Computed values

r²SCAN gives Co4GaGe3 [R3] a largest site-resolved magnetic moment of 0.89 μB, a spontaneous magnetization of 0.36 T, a magnitude of the spin polarization at the Fermi level of 100 % and a ferromagnetic stabilization energy relative to the lowest competing magnetic order of 16 meV per magnetic atom.

r²SCAN predicts that Ca3Au [#62] has a volume per atom of 32.9 Å^3/atom. In experiments on it, the volume is 33.03 Å³/atom (diffraction).